First-principles data

PBEsol gives HfSiO4 (F-43m) (-3.6% uniaxial strain along [111], other dimensions held) (remark: without LO-TO splitting) a highest-frequency Γ mode without LO–TO splitting of 1129 cm⁻¹. Measurements on unstrained HfSiO4 (I41/amd) find a highest zone-centre phonon of 1018 cm⁻¹ (Raman spectroscopy).

PW91 predicts that NiAs-type NiTe (P63/mmc) (+1% biaxial strain in the (0001) plane, other dimensions held) (remark: without LO-TO splitting) has a highest-frequency Γ mode without LO–TO splitting of 167 cm⁻¹.

LDA gives Ga (Cmce) (+2% uniaxial strain along [010], other dimensions held) (remark: without LO-TO splitting) a highest-frequency Γ mode without LO–TO splitting of 238 cm⁻¹. When unstrained Ga (Cmce) is measured, the highest zone-centre phonon is 246 cm⁻¹ (Raman scattering).

LDA predicts that cubic SrTiO3 (Pm-3m) (+2.4% uniaxial strain along [111]) (remark: without LO-TO splitting) has a highest-frequency Γ mode without LO–TO splitting of 561 cm⁻¹. Measurements on unstrained SrTiO3 (cubic perovskite, Pm-3m) find a highest zone-centre phonon of 546 cm⁻¹ (earlier experimental reports).

Stillinger-Weber (force field) predicts that ordered Cd0.5Hg0.5Se0.5Te0.5 (R3m) (+3% biaxial strain in the (0001) plane) (remark: without LO-TO splitting) has a highest-frequency Γ mode without LO–TO splitting of 231 cm⁻¹.

CHGNet 0.3.0+D3(BJ) (machine-learned potential) predicts that antiperovskite Ca3SnO (remark: without LO-TO splitting) has a highest-frequency Γ mode without LO–TO splitting of 190 cm⁻¹.

PET-OMAD-S (machine-learned potential) gives rhombohedral In2O3 (+2% biaxial strain in the (0001) plane, other dimensions held) (remark: without LO-TO splitting) a highest-frequency Γ mode without LO–TO splitting of 545 cm⁻¹. When unstrained In2O3 (R-3c) is measured, the highest zone-centre phonon is 590.3 cm⁻¹ (powder, room-temperature Raman scattering).

PET-OMAD-S (machine-learned potential) predicts that TiTaNbRu3 (Amm2) (remark: without LO-TO splitting) has a highest-frequency Γ mode without LO–TO splitting of 253 cm⁻¹.

PBE gives RbSnF3 (Pm-3m) (remark: without LO-TO splitting) a highest-frequency Γ mode without LO–TO splitting of 113 cm⁻¹.

PBE predicts that ordered In0.5Ga0.5N (P3m1) (remark: without LO-TO splitting) has a highest-frequency Γ mode without LO–TO splitting of 653 cm⁻¹.

PET-OMat-S (machine-learned potential) gives ordered W0.5Mo0.5 (Cmmm) (-4.5% biaxial strain in the (001) plane, other dimensions held) (remark: without LO-TO splitting) a highest-frequency Γ mode without LO–TO splitting of 280 cm⁻¹.

PBE+D3(BJ) predicts that YLuCl6 (C2) (+1% uniaxial strain along [100]) (remark: without LO-TO splitting) has a highest-frequency Γ mode without LO–TO splitting of 262 cm⁻¹.